{"formula": "(010)-oriented Pd1 Pt1 Te4 surface", "sg": "P21/c, no. 14", "case": "9.9 Å slab", "xc": "LAK", "E_vac − E_F [eV]": 4.46}
{"formula": "Ag1 As1 Ba1", "sg": "P63/mmc, no. 194", "case": "sulfur replacing arsenic, 1 out of 8", "xc": "DFT-r2SCAN", "unit cell dimension a [Å]": 4.614, "lattice parameter c [Å]": 9.013, "⟨d_NN⟩ (dopant site, 3-fold coordination) [Å]": 2.760, "lattice volume change on a per-atom basis [%]": -0.371}
{"formula": "Ag6 In1 Sn1", "sg": "P4/mmm, no. 123", "case": "neutral indium-on-silver antisite (next to 8 Ag and 4 In), supercell of 32 atoms", "xc": "DFT-PBE", "average outward breathing displacement of the defect's nearest neighbours [Å]": 0.040, "largest displacement of a host atom [Å]": 0.093}
{"formula": "(001)-oriented trirutile MgTa2O6 surface", "case": "13.8 Å slab", "xc": "HSE06@PBE", "calculated E_gap [eV]": 4.69, "lab value": "bulk MgTa2O6 (P42/mnm): band gap 4.28 eV (absorption edge in optical transmission)"}
{"formula": "In2GaP3", "sg": "I-4m2", "case": "(100) surface, 10.1 Å film", "xc": "PBEsol+D3(BJ)", "conduction band minimum below the vacuum level [eV]": 4.14}
{"formula": "(11-20)-oriented Si1 Sn1 surface", "sg": "P63mc, no. 186", "case": "H-passivated thin film, t = 8.5 Å", "xc": "DFT-PBEsol", "ionization potential (IP) [eV]": 4.75}
{"formula": "(010)-oriented Nb1 Sc1 Si4 surface", "sg": "Amm2, no. 38", "case": "5.5 Å slab", "xc": "DFT (LDA)", "E_vac − E_F [eV]": 4.61}
{"formula": "Al1 Ge2 Sb1 Se5", "sg": "P3m1, no. 156", "xc": "rev-vdW-DF2", "formation energy from the elements [eV/atom]": -0.40}
{"formula": "Sn4S5Se3", "sg": "P3m1", "case": "Br substituting for Se (site 3 of 3), 16.7% Br", "xc": "vdW-DF-C09", "calculated ε(lowest unoccupied) − ε(highest occupied) [eV]": 0.000}
{"formula": "WMoSe4", "sg": "Pmmn", "case": "sheet, 2 layers", "xc": "DFT-PBE", "conduction band minimum below the vacuum level [eV]": 3.84}
{"formula": "CoNi2Si6", "sg": "Immm", "case": "(100) surface, 5.7 Å film", "xc": "r2SCAN+rVV10", "E_vac − E_F [eV]": 5.05}
{"formula": "In2 Lu3 Pt3 Sn1", "sg": "Amm2, no. 38", "xc": "DFT-PBE", "calculated E_gap [eV]": 0.00}
{"formula": "Bi1 Sb1 Se1 Te2", "sg": "C2/m, no. 12", "case": "freestanding sheet, N = 2 layers", "xc": "DFT-HSE06", "conduction band minimum below the vacuum level [eV]": 4.38}
{"formula": "As4 Ga2 In3 P1", "sg": "R3m, no. 160", "xc": "PET-OMat-S (machine-learned potential)", "mean atomic volume [A^3/atom]": 26.7}
{"formula": "Al4 As3 P1", "sg": "Pmm2, no. 25", "case": "tellurium replacing arsenic (site 2 of 2), 1 out of 12", "xc": "DFT-PBE", "remark": "doubtful: it includes the strain energy of another functional's geometry", "energy of substitution [eV]": 1.26}
{"formula": "Bi1 Mn1 Sb1 Te4", "case": "neutral tellurium-site vacancy (next to 3 Sb) in a sheet, supercell of 28 atoms", "xc": "DFT-PBEsol", "remark": "doubtful: the moment doesn't fit the electron count, so bands are partly filled on this k-mesh", "calculated ε(lowest unoccupied) − ε(highest occupied) [eV]": 0.000}
{"formula": "ZrO2", "sg": "Ccce", "case": "neutral O vacancy, under +2% of biaxial strain in the (110) plane, 24-atom cell, Zr-rich", "xc": "DFT-PBEsol", "ΔE_f [eV]": 0.78}
{"formula": "TiMoS4", "sg": "P-6m2", "xc": "DFT (LDA)", "remark": "doubtful", "DOS within ~0.4 eV of E_F [states/eV per atom]": 0.232}
{"formula": "(001)-oriented Ag7 Ca2 surface", "sg": "Cmcm, no. 63", "case": "21.4 Å slab", "xc": "DFT-PBE", "average distance from each atom to its closest neighbor [Å]": 2.909, "extent of the slab's atomic coordinates along the surface normal [Å]": 19.10, "closest atom–atom distance [Å]": 2.760}
{"formula": "PbSi5C6", "sg": "Pm", "case": "neutral Si vacancy (site 3 of 5), 24-atom cell, from the pure elements", "xc": "DFT-r2SCAN", "remark": "doubtful: the cell, or its vacuum, may be too small for this result", "ΔE_f [eV]": 6.32}
{"formula": "(001)-oriented I1 In1 surface", "sg": "Cmcm, no. 63", "case": "4.7 Å slab", "xc": "DFT-PBEsol", "surface energy γ [J/m2]": 0.16}
{"formula": "LiZnP", "sg": "F-43m", "case": "Pb substituting for Li, 1 in 16", "xc": "DFT (LDA)", "calculated largest E_g near the Fermi energy [eV]": 1.055, "calculated ε(lowest unoccupied) − ε(highest occupied) [eV]": 0.000, "lab value": "undoped LiZnP (half-Heusler, F-43m): band gap 2.04 eV"}
{"formula": "(001)-oriented Co3 Cu2 surface", "sg": "Immm, no. 71", "case": "12.6 Å slab", "xc": "DFT-PBE", "net magnetic moment μ [μB per atom]": 0.99}
{"formula": "Ge1 O8 Si3", "sg": "C2, no. 5", "xc": "MACE-MPA-0 (machine-learned potential)", "formation energy from the elements [eV/atom]": -2.68}
{"formula": "C1 Ge1 Si2", "sg": "P3m1, no. 156", "xc": "DFT-PBE", "unit cell dimension a [Å]": 3.463, "lattice parameter c [Å]": 5.955, "volumetric mass density [g/cc]": 3.780, "average distance from each atom to its closest neighbor [Å]": 2.049, "closest atom–atom distance [Å]": 1.921}
{"formula": "Hf1 S1 Se3 Sn1", "sg": "P3m1, no. 156", "case": "bromine replacing sulfur, 1 out of 4", "xc": "r2SCAN+D3(BJ)", "energy of substitution [eV]": -0.01}
{"formula": "Mo1 S1 Te1", "sg": "P-3m1, no. 164", "case": "freestanding sheet, 1 ML", "xc": "PBE+D3(BJ)", "calculated E_gap [eV]": 1.18}
{"formula": "(11-20)-oriented Al2 N1 P1 surface", "sg": "P3m1, no. 156", "case": "5.2 Å slab", "xc": "DFT-r2SCAN", "ionization potential (IP) [eV]": 5.56}
{"formula": "(0001)-oriented alpha-quartz SiO2 surface", "sg": "P3221, no. 154", "case": "7.3 Å slab", "xc": "DFT-PBEsol", "calculated E_gap [eV]": 3.58, "lab value": "bulk SiO2 (P3121): band gap 8.6 eV (XPS valence edge plus core-level electron energy loss onset)"}
{"formula": "O4 Pb3", "sg": "P42/mbc, no. 135", "case": "neutral lead-site vacancy (3-fold site), O-rich environment, 28 atoms per supercell", "xc": "MACE-MPA-0 (machine-learned potential)", "ΔE_f [eV]": 1.46}
{"formula": "(001)-oriented Hf1 Pd1 Si1 surface", "sg": "Pnma, no. 62", "case": "7.6 Å slab", "xc": "PET-MAD-S 1.6 (machine-learned potential)", "surface energy γ [J/m2]": 2.54}
{"formula": "Sn3SiO8", "sg": "R-3", "case": "Bi substituting for Sn, 1 in 6", "xc": "HSEsol", "remark": "doubtful", "net μ_spin per cell [μB]": 0.000, "maximum local spin moment [μB]": 0.000}